First-principles data

WC gives B20 manganese silicide a magnetization M of 0.42 μB/atom. As measured, MnSi (P213) has a saturation moment per atom of 0.2 μB (cubic B20, single crystal, SQUID magnetometry).
r²SCAN predicts that CuV2O5 in Cmcm has a magnetization M of 0.12 μB/atom.
r²SCAN gives BiRuLa2O6 in R3 a magnetization M of 0.10 μB/atom.
DFT-LDA predicts that HgMnTe2 in P-4m2 ((001) plane strained biaxially by +1.5%, remaining dimensions unchanged) has a magnetization M of 0.00 μB/atom.